Calculated properties

Within MEAM (force field), MnFe (#123) (-4.5% biaxial strain in the (100) plane) is found to have a frequency of the lowest Γ-point optical mode (negative values denote imaginary frequencies) of 142.5 cm-1.
Sr₂CuCl₄I₂ (#139) (at 4.5 GPa) was studied in PBE, where its D(E) averaged from about 0.2 eV below to about 0.2 eV above EF equals 0.281 states/eV per atom.
Within MACE-MPA-0 (machine-learned potential), CsRbAgAsCl₆ (#216) is found to have a longitudinal acoustic velocity (polycrystalline average) of 3.157 km/s, a shear sound speed (polycrystalline) of 1.503 km/s and a ΘD (elastic) of 163.1 K.
Within PET-OMat-S (machine-learned potential), Cd₂SnGeAs₄ (#42) is found to have an energy relative to the I-4 ordering of 27.18 meV/atom.
Within GFN1-xTB (tight binding), Mo6SbSe8 (R-3) is found to have a cell volume per atom of 21.1 Å3/atom.
Within revTPSS, Pd₅AuSn₂ (#38) is found to have a D(E) averaged from about 0.2 eV below to about 0.2 eV above EF of 0.367 states/eV per atom.
rutile tin dioxide was studied in PBE, where its cell volume per atom equals 12.9 Å3/atom. Measurements on SnO2 (P42/mnm) find a volume of 11.92 Å³/atom (diffraction).
Within MACE-MPA-0+D3(BJ) (machine-learned potential), an ultrathin sheet of BiSbSTe₂ (+3% biaxial strain in its plane) is found to have a frequency of the lowest Γ-point optical mode (negative values denote imaginary frequencies) of 38.21 cm-1.